crystal & space group & case & experiment & method & remark & result \\
\hline
InGaO3 & R3c, rhombohedral & - & - & PBE & - & mean electron mass 0.17 electron masses \\
CoFe & - & thin (110)-oriented layer, about 12 Å thick, with titanium in place of the outermost iron & - & PBE & - & density of states at the Fermi level 0.627 states/eV per atom; spin polarisation near the Fermi level -25.47 %; largest spin moment on one atom 2.824 μB \\
ordered Sn0.75Si0.25SSe & P1, triclinic & - & - & PBEsol & - & mean electron mass 0.28 electron masses \\
Ga2AlPAs2 & P3m1 & - & - & PBE & - & bulk modulus 68 GPa \\
C1b AuMnSn & - & neutral Mn vacancy, 24-atom simulation cell & - & BLYP & - & density of states within about 0.4 eV of the Fermi level 0.390 states/eV per atom; spin polarisation near the Fermi level 4.10 %; net spin moment of the cell 26.85 μB; largest spin moment on one atom 3.846 μB \\
3C-gallium monophosphide(110) & - & film 5.8 angstroms in thickness & ionisation energy = 6.01 eV ((110) face) & PBE & - & ionization potential 5.4 eV \\
Ti2CN(11-20) & R-3m, rhombohedral & film 9.1 angstroms in thickness & - & WC & - & density of states within about 0.2 eV of the Fermi level 0.465 states/eV per atom \\
NbSn2 & Fddd & (010) surface, 9.8 Å film & - & PBE & - & work function 4.0 eV \\
zirconium(III) nitride (ZrN) & P63/mmc, hexagonal & (10-10)-oriented surface, film 5.5 angstroms in thickness & - & PBE & - & density of states within about 0.2 eV of the Fermi level 0.234 states/eV per atom \\
orthorhombic tungsten(IV) telluride & - & - & a = 3.496, b = 6.282, c = 14.073 Å (orthorhombic Td, earlier experimental lattice parameter, on the paper's own axes) & PBE+D3(BJ) & - & lattice constant a 3.489 Å; lattice constant b 6.268 Å; lattice constant c 13.56 Å \\
ordered Hf0.25Zr0.75Se2 & P-3m1, trigonal & freestanding sheet, 1 ML & - & LDA & - & calculated band gap 0.3 eV \\
fluorite-type CoSi2 & Fm-3m & (111) surface, 15.4 Å film & - & PBE & - & density of states within about 0.2 eV of the Fermi level 0.459 states/eV per atom \\
CsCl-type TiZn & - & neutral Ti vacancy, 32-atom simulation cell & - & PBE & - & mean outward shift of the defect site's first shell of neighbours -0.175 Å; largest shift of a host atom 0.175 Å \\
TiGeSb(100) & P4/nmm, tetragonal & film 9.2 angstroms in thickness & - & LDA & - & work function 4.3 eV \\
ordered Zn0.6Cd0.4S0.8Se0.2 & Cm, monoclinic & - & - & LDA & - & calculated band gap 1.1 eV \\
PbGe(11-20) & P3m1, trigonal & film 3.9 angstroms in thickness & - & PBEsol & - & work function 4.0 eV \\
ordered Hf0.5Ti0.5N & P4/mmm, tetragonal & substitutional W on the Ti site, 1 in every 8 substituted & - & r2SCAN & - & lattice constant a 3.112 Å; lattice constant c 4.396 Å; mean distance from the doped site to its 6 nearest neighbours 2.246 Å; change in volume per atom 0.104 % \\
Al2PSb & P3m1 & (11-20) surface, 8.2 Å film & - & HSE06@PBE & - & calculated band gap 1.8 eV \\
InGaAsBi & R3m, rhombohedral & - & - & PET-OMat-S+D3(BJ) (machine-learned potential) & - & lowest optical phonon at the zone centre (negative if imaginary) 30.82 cm⁻¹ \\
ordered In0.5Ga0.5Se & R3m, rhombohedral & freestanding sheet, 1 ML & - & SCAN & doubtful & electron affinity 4.2 eV \\
GaAlN2 & P3m1 & Zn substituting for Ga (site 2 of 2), 1 in 8 & - & RPBE & - & calculated widest gap near the Fermi level 2.787 eV; calculated gap between filled and empty levels 0.000 eV \\
Cu2H & C2/m & neutral B interstitial, 36-atom cell, H-rich & - & r²SCAN+D3(BJ)-ATM & doubtful: it includes the strain energy of another functional's geometry & defect formation energy 2.0 eV \\
InGa4AlN6 & P3, trigonal & - & - & PBEsol+D3(BJ) & doubtful: it includes the strain energy of another functional's geometry & energy of mixing from Ga5AlN6 and In5AlN6 in the P31m structure 1.232 meV/atom \\
RuCuAl4 & P4/mmm, tetragonal & neutral C in an interstitial position, 24-atom simulation cell, with respect to the elemental phases & - & LDA & doubtful: it includes the strain energy of another functional's geometry & defect formation energy 1.1 eV \\
ordered In0.25Ga0.75As0.5Sb0.5(11-20) & P3m1, trigonal & film 8.6 angstroms in thickness & - & PBE & - & electron affinity 3.9 eV \\
ordered In0.75Ga0.25Sb0.5P0.5 & Amm2, orthorhombic & - & - & PBEsol & - & mean distance from P to its 4 nearest neighbours 2.555 Å \\
TiNbRu2 & Fm-3m, cubic & substitutional Mo on the Ti site, 12.5% Mo doping & - & PBE & - & net spin moment of the cell 0.562 μB; largest spin moment on one atom 0.152 μB \\
Sb2STe2 & R3m, rhombohedral & freestanding sheet, 1 ML & - & MACE-MPA-0+D3(BJ) (machine-learned potential) & - & cleavage energy 0.5 J/m² \\
In4Ga2P3SbAs2 & Cm, monoclinic & - & - & PBEsol & - & mean distance from Sb to its 4 nearest neighbours 2.750 Å; mean distance from As to its 4 nearest neighbours 2.571 Å \\
W2MoSi6 & C222, orthorhombic & substitutional vanadium on the W site, 1 in every 8 substituted & - & PET-OMat-S (machine-learned potential) & - & substitution energy -0.9 eV \\
rubidium hexaiodoplatinate(IV) (Rb2PtI6) & Fm-3m, cubic & - & optical gap = 1.33 eV (powder) & HSE06 & - & calculated widest gap near the Fermi level 1.074 eV; calculated gap between filled and empty levels 1.074 eV \\
ordered GaAs0.5Sb0.5(11-20) & P3m1, trigonal & film 10.6 angstroms in thickness & - & PBEsol & doubtful: it includes the strain energy of another functional's geometry & surface energy 0.5 J/m² \\